First-principles data

Formula; Space group; Case; observed; Functional; Result
In3Ni2; P-3m1; biaxially strained by +0.5% in the (11-20) plane; unstrained In3Ni2 (P-3m1): a = 4.39 Å (experimental value quoted from a crystallographic compilation); PBEsol; "lattice constant a 4.355 Å; length of lattice vector c 5.304 Å; ρ_calc 8.846 g/cm³; ⟨dNN⟩ 2.619 Å; shortest center-to-vertex distance in the In coordination polyhedron 2.615 Å; maximum distance from In to its first-shell neighbors 3.147 Å"
CMoW; I-4m2; -; -; PBEsol; "lattice constant a 4.273 Å; length of lattice vector c 7.990 Å; ρ_calc 13.29 g/cm³; ⟨dNN⟩ 2.070 Å"
rutile tin dioxide; -; biaxially strained by -1% in the (001) plane; "unstrained SnO2 (cassiterite, P42/mnm): density = 6.99 g/cm³ (gem-quality mineral); unstrained SnO2 (rutile type, P42/mnm): a = 4.75, c = 3.19 Å"; PBE; "lattice constant a 4.784 Å; length of lattice vector c 3.266 Å; ρ_calc 6.698 g/cm³; ⟨dNN⟩ 2.074 Å; shortest center-to-vertex distance in the O coordination polyhedron 2.074 Å; maximum distance from O to its first-shell neighbors 2.093 Å"
CaClF; P63/mmc; -; -; PBE; "lattice constant a 3.925 Å; length of lattice vector c 8.406 Å; ρ_calc 2.799 g/cm³; ⟨dNN⟩ 2.541 Å; shortest center-to-vertex distance in the F coordination polyhedron 2.266 Å; maximum distance from F to its first-shell neighbors 2.266 Å"
MgO3Zn2; Cmc21; ε_[010] = +1.6%, uniaxial; -; PBE; "lattice constant a 3.277 Å; b-axis lattice constant 17.31 Å; length of lattice vector c 5.240 Å; ρ_calc 4.538 g/cm³; ⟨dNN⟩ 1.998 Å; shortest center-to-vertex distance in the Mg coordination polyhedron 1.989 Å"
face-centered cubic erbium; -; -; Er (hcp, P63/mmc): density = 9000 kg/m³; PBEsol; "lattice constant a 4.949 Å; ρ_calc 9.163 g/cm³; ⟨dNN⟩ 3.500 Å; shortest center-to-vertex distance in the Er coordination polyhedron 3.500 Å; maximum distance from Er to its first-shell neighbors 3.500 Å"
LiCuO2; C2/m; at 10 GPa; -; PBEsol; "lattice constant a 5.411 Å; b-axis lattice constant 2.680 Å; length of lattice vector c 5.316 Å; ρ_calc 5.075 g/cm³; ⟨dNN⟩ 1.869 Å"
2H-zinc selenide; -; -; a = 3.996, c = 6.53 Å (hexagonal), density = 5.266 g/cm³ (wurtzite); PBEsol; "lattice constant a 3.981 Å; length of lattice vector c 6.543 Å; ρ_calc 5.337 g/cm³; ⟨dNN⟩ 2.442 Å"
Pt3Zn3Sn2; P-6m2; +1.5% biaxial strain in the (0001) plane; -; PBEsol; "lattice constant a 6.150 Å; length of lattice vector c 4.103 Å; ρ_calc 12.59 g/cm³; ⟨dNN⟩ 2.677 Å; shortest center-to-vertex distance in the Sn coordination polyhedron 2.749 Å; maximum distance from Sn to its first-shell neighbors 3.081 Å"
NbO10Ta2V; Pm; P = 4.5 GPa; -; r²SCAN; "lattice constant a 3.882 Å; b-axis lattice constant 3.752 Å; length of lattice vector c 12.62 Å; ρ_calc 6.011 g/cm³; ⟨dNN⟩ 1.830 Å; shortest center-to-vertex distance in the O coordination polyhedron 1.602 Å"
CFe2Ta4; Fd-3m; -; -; PBE; lattice constant a 11.68 Å
AgMnO6V2; Cmcm; -; -; PBE+U; "lattice constant a 7.409 Å; b-axis lattice constant 7.730 Å; length of lattice vector c 7.478 Å"
CaMg2Sb2; P-3m1; -; a = 4.649, c = 7.561 Å (polycrystal, powder X-ray diffraction), density = 3.95 g/cm³ (Al2CaSi2 type, direct density measurement); PBE; "lattice constant a 4.689 Å; length of lattice vector c 7.582 Å; ρ_calc 3.821 g/cm³; ⟨dNN⟩ 2.951 Å"
Co3La2; Cmce; biaxially strained by +2% in the (001) plane; Co3La2 (Cmce): a = 4.853, b = 10.35, c = 7.801 Å (diffraction, on the paper's own axes); PBEsol; "lattice constant a 4.786 Å; b-axis lattice constant 10.33 Å; length of lattice vector c 7.380 Å; ρ_calc 8.276 g/cm³; ⟨dNN⟩ 2.567 Å; shortest center-to-vertex distance in the La coordination polyhedron 2.826 Å"
CSi2N4; P21/m; +2% uniaxial strain along [010]; -; PBEsol; "lattice constant a 7.181 Å; b-axis lattice constant 2.812 Å; length of lattice vector c 7.255 Å; ρ_calc 3.227 g/cm³; ⟨dNN⟩ 1.582 Å; shortest center-to-vertex distance in the Si coordination polyhedron 1.714 Å"
W2MnNi3Ga2; Pn-3m; -; -; PBE; lattice constant a 5.917 Å
ordered Ni2Hf0.5Zr0.5Si2; Cmmm; ε_[010] = +0.5%, uniaxial; -; PBEsol; "lattice constant a 5.256 Å; b-axis lattice constant 9.661 Å; length of lattice vector c 5.253 Å; ρ_calc 7.679 g/cm³; ⟨dNN⟩ 2.370 Å; shortest center-to-vertex distance in the Zr coordination polyhedron 2.868 Å"
Al3O6Sc; R3; ε_[0001] = +2.4%, uniaxial; -; PBEsol; "lattice constant a 4.895 Å; length of lattice vector c 13.54 Å; ρ_calc 3.934 g/cm³; ⟨dNN⟩ 1.891 Å; shortest center-to-vertex distance in the Al coordination polyhedron 1.866 Å; maximum distance from Al to its first-shell neighbors 2.025 Å"
Y3MnRh5; R-3; -; -; PBE; "lattice constant a 8.096 Å; length of lattice vector c 17.17 Å"
orthorhombic GeS; Pnma; -0.5% biaxial strain in the (100) plane; "GeS (Pnma): a = 10.47, b = 3.64, c = 4.3 Å (295 K, on the paper's own axes); unstrained GeS (orthorhombic, B16 type, Pnma): density = 4.2 g/cm³"; rev-vdW-DF2; "lattice constant a 10.58 Å; b-axis lattice constant 3.667 Å; length of lattice vector c 4.256 Å; ρ_calc 4.210 g/cm³; ⟨dNN⟩ 2.462 Å; shortest center-to-vertex distance in the S coordination polyhedron 2.462 Å"
HfZr2TiO8; I-42m; -0.8% uniaxial strain along [001]; -; PBE; "lattice constant a 5.071 Å; length of lattice vector c 10.45 Å; ρ_calc 6.633 g/cm³; ⟨dNN⟩ 1.990 Å; shortest center-to-vertex distance in the Ti coordination polyhedron 1.861 Å; maximum distance from Ti to its first-shell neighbors 1.861 Å"
ordered GaP0.2As0.4Sb0.4; R3m; P = 6 GPa; -; PBE; "lattice constant a 4.039 Å; length of lattice vector c 49.66 Å; ρ_calc 5.488 g/cm³; ⟨dNN⟩ 2.428 Å; shortest center-to-vertex distance in the As coordination polyhedron 2.413 Å; maximum distance from As to its first-shell neighbors 2.455 Å"
ordered HgS0.5Se0.5; P3m1; biaxially strained by -1.2% in the (0001) plane; -; PBEsol; "lattice constant a 4.203 Å; length of lattice vector c 7.041 Å; ρ_calc 7.896 g/cm³; ⟨dNN⟩ 2.568 Å; shortest center-to-vertex distance in the Hg coordination polyhedron 2.539 Å; maximum distance from Hg to its first-shell neighbors 2.657 Å"
zinc metasilicate; Imm2; ε_[100] = -1.2%, uniaxial; unstrained ZnSiO3 (ilmenite, R-3): density = 5.253 g/cm³ (X-ray density, powder X-ray diffraction); PBEsol; "lattice constant a 2.718 Å; b-axis lattice constant 10.89 Å; length of lattice vector c 5.882 Å; ρ_calc 5.394 g/cm³; ⟨dNN⟩ 1.830 Å; shortest center-to-vertex distance in the Zn coordination polyhedron 1.976 Å"
ZrMn9O15; Cm; -; -; PBE+U; "lattice constant a 9.418 Å; b-axis lattice constant 5.432 Å; length of lattice vector c 11.09 Å; angle between the a and c axes of the conventional cell 102.5 deg"
sodium hydroxide; Pbcm; biaxially strained by +1.5% in the (010) plane; unstrained NaOH (Cmcm): density = 2.03 g/cm³; PBEsol; "lattice constant a 3.137 Å; b-axis lattice constant 5.893 Å; length of lattice vector c 6.297 Å; ρ_calc 2.282 g/cm³; ⟨dNN⟩ 1.445 Å; shortest center-to-vertex distance in the H coordination polyhedron 0.989 Å"
molysite (ferric chloride); R-3; -; a = 6.06 Å (hR8, hexagonal axes), density = 2.9 g/cm³ (molysite, measured specific gravity); rVV10; "lattice constant a 6.119 Å; length of lattice vector c 16.91 Å; ρ_calc 2.947 g/cm³; ⟨dNN⟩ 2.350 Å"
Al3V3N8; P-6; -0.8% uniaxial strain along [1-100]; -; PBEsol; "lattice constant a 7.984 Å; length of lattice vector c 3.120 Å; ρ_calc 3.313 g/cm³; ⟨dNN⟩ 1.775 Å; shortest center-to-vertex distance in the N coordination polyhedron 1.727 Å; maximum distance from N to its first-shell neighbors 1.925 Å"
BaSrIrO4; I4mm; -3% biaxial strain in the (001) plane; -; PBEsol; "lattice constant a 3.832 Å; length of lattice vector c 13.19 Å; ρ_calc 8.250 g/cm³; ⟨dNN⟩ 2.156 Å; shortest center-to-vertex distance in the Ba coordination polyhedron 2.571 Å; maximum distance from Ba to its first-shell neighbors 2.871 Å"
Fe2Ni3Pt3; Cmmm; -; -; PBE; "lattice constant a 7.587 Å; b-axis lattice constant 7.608 Å; length of lattice vector c 3.644 Å; ρ_calc 13.78 g/cm³; ⟨dNN⟩ 2.600 Å; shortest center-to-vertex distance in the Pt coordination polyhedron 2.631 Å"
MgO2Sn; P4mm; -; -; rev-vdW-DF2; "lattice constant a 3.868 Å; length of lattice vector c 4.799 Å; ρ_calc 4.046 g/cm³; ⟨dNN⟩ 2.056 Å"
ordered Si0.5Ge0.5; P3m1; -; -; PBEsol; "lattice constant a 3.908 Å; length of lattice vector c 12.84 Å; ρ_calc 3.941 g/cm³; ⟨dNN⟩ 2.386 Å; smallest separation between any silicon atom and another atom 2.365 Å"